When Co1 Fe4 Ni2 Pt1 [P4mm] is calculated with EAM (force field) (remark: doubtful: it relaxed to a cell whose proportions differ from the given one's by over 8%), the lowest zone-centre optic mode frequency (negative when imaginary) is 87.12 cm⁻¹.
We ran PBE on ordered W0.5Mo0.5 [Ama2] (remark: doubtful) and found that its density of states N(E) averaged over approximately E_F ± 0.2 eV is 0.429 states/eV per atom.
When K1 La1 O6 Zr2 [Pmm2] is calculated with LDA (remark: doubtful: it includes the strain energy of another functional's geometry), the formation energy per atom is -3.5 eV per atom.
As measured, AlN (2H, P63mc) has a band gap of 6.2 eV (direct). We ran HSE06@PBE on AlN [Fm-3m] and found that its theoretical bandgap energy is 5.8 eV.
We ran PET-OMat-S (machine-learned potential) on ordered Mg0.5Cd0.5CuO2 [R3m] and found that its bulk elastic modulus is 112 GPa.
As measured, AgPO3 (P21/c) has a volume of 13.11 Å³/atom (diffraction). We ran PBEsol on silver(I) metaphosphate [Fd-3m] and found that its cell volume per atom is 10 Å³ per atom.
We ran PET-OMat-S (machine-learned potential) on Sn6 Ti1 W1 [C2/m] and found that its cell volume per atom is 23 Å³ per atom.
We ran PBE on Nb1 O5 Ta1 [Pmc21] (-1.5% (001) biaxial strain) and found that its hole effective mass (harmonic mean over directions) is 4.347 mₑ.
When Al1 B2 P3 [Cmcm] is calculated with rev-vdW-DF2, the theoretical bandgap energy is 0.5 eV.
When Hf1 Si4 Ta3 [Pm] is calculated with PET-MAD-S 1.6 (machine-learned potential) (remark: without LO-TO splitting), the highest-frequency Γ mode without LO–TO splitting is 467 cm⁻¹.
When ordered Ga0.5Al0.5 [Cmmm] is calculated with PBEsol, the cell volume per atom is 17 Å³ per atom.
We ran rigid-ion Morse (force field) on ordered Mg0.5Zn0.5Si0.5Ge0.5O3 [R3] (-1.5% (0001) biaxial strain) and found that its E_strain is 7.035 meV per atom and its avg. in-plane stress (+ = tension) is -8.052 GPa.
When Ba2 O6 Sn1 Ti1 [P4/mmm] (-3% (001) biaxial strain) is calculated with rigid-ion Morse (force field), the E_strain is 21.92 meV per atom and the avg. in-plane stress (+ = tension) is -9.218 GPa.
We ran PET-OMat-S+D3(BJ) (machine-learned potential) on Mg1 O6 Zn5 [P3m1] (+1% (0001) biaxial strain) and found that its E_strain is 1.486 meV per atom and its avg. in-plane stress (+ = tension) is 1.952 GPa.
When unstrained SnSe0.75S0.25 (alloy, Pnma) is measured, the band gap is 0.99 eV (77 K). When ordered SnSe0.75S0.25 [Pm-3m] (+2.4% (111) biaxial strain) is calculated with PBE, the theoretical bandgap energy is 0.0 eV.
We ran PBE+D3(BJ) on Ca1 Cd1 I4 [C2/m] and found that its formation energy per atom is -1.4 eV per atom.